Task: estimate the r2SCAN meta-GGA result for monoclinic InGaO₃.
Answer: electron effective mass 0.25 m_e

Q: What does r2SCAN meta-GGA give for CaY2Te2Br4 (C2/m)?
A: The hole mass in the heaviest direction is 49.58 mₑ, the density-of-states mass of the holes is 2.15 mₑ, the holes' distance to the next band at their edge is 0.49 eV, the holes' least distance to the next band, among the states near their edge is 0.28 eV, the ratio of the heaviest to the lightest hole mass within the layers is 9.3 and the hole mass in the lightest direction within the layers is 0.29 mₑ.

Task: estimate the DFT (PBEsol) result for HfAuSi (Pnma, orthorhombic).
Answer: volume 17 Å³/atom

Q: What does the Wannier-Mott model (on r²SCAN's masses and permittivity) give for Zn2OF2 (C2/c)?
A: The binding energy of the exciton by the Wannier-Mott model is 0.382 eV and the radius of the exciton by the Wannier-Mott model is 6.2 Å.

Task: estimate the isotropic Eliashberg theory in r²SCAN result for Ca₂RhH₆ (Fm3̄m, cubic).
Answer: superconducting temperature by isotropic Eliashberg theory in r2SCAN 0.0 K

Task: estimate the r2SCAN meta-GGA result for NaBeBN2 (Fmmm) (anion: N).
Answer: energy of hydrolysis to NH3 -2.41 eV per H₂O

Task: estimate the PBEsol, for the best-conducting or the mean polarisation result for Ba₂Pd₄Sb₂S (P3̄m1, trigonal) (wavelength: 633, thickness: 10).
Answer: energy of the lowest plasmon for the best-conducting or the mean polarisation 10.91 eV

Q: What does r2SCAN meta-GGA give for ThPd (Cmcm, orthorhombic)?
A: The density is 11.38 g/cm³, the energy above competing phases is 6 meV/atom, the cohesive energy is 5.78 eV/atom and the states at Fermi level is 0.76 per eV per atom.

Q: What does HSE06, of the electrons alone, at long wavelengths give for trilithium niobate (Pmmn, orthorhombic)?
A: The refractive index is 1.807 and the birefringence is 0.156.

Task: estimate the r2SCAN meta-GGA result for PaSe (Fm3̄m, cubic) (non-spin-polarized).
Answer: formation energy -1.3 eV/atom

Task: estimate the r2SCAN meta-GGA result for Ca₅(BO₃)₃F (Cm, monoclinic).
Answer: volume 13 Å³/atom
In the lab, it shows a volume of 12.59 Å³/atom (diffraction).

Task: estimate the r²SCAN with spin-orbit coupling result for rosiaite-type lead metaantimonate.
Answer: spin splitting at the valence edge in r2SCAN 0.000 meV, Rashba coefficient of the valence edge in r2SCAN 0.00 eV Å, spin splitting at the conduction edge in r2SCAN 0.000 meV, Rashba coefficient of the conduction edge in r2SCAN 0.00 eV Å and valley splitting of the valence edge in r2SCAN 0.000 meV

Task: estimate the r2SCAN meta-GGA result for NaHoIn₈ (Amm2, orthorhombic).
Answer: formation energy -0.2 eV/atom

Q: What does r2SCAN meta-GGA give for YPdH3 (Cmcm)?
A: The magnetic moment is 0.0 μB/atom.

Q: What does r2SCAN meta-GGA give for Hf₆FeSb₂ (P6̄2m, hexagonal)?
A: The largest atomic moment is 1.67 μB, the magnetisation is 0.09 T, the size of the spin polarisation at Fermi level is 26 % and the lead of parallel spins over the best other order is 7 meV per magnetic atom.

Task: estimate the r²SCAN+rVV10 result for osmium diselenide (Pnnm, orthorhombic).
Answer: highest vibration at Γ, without the longitudinal shift 309 cm⁻¹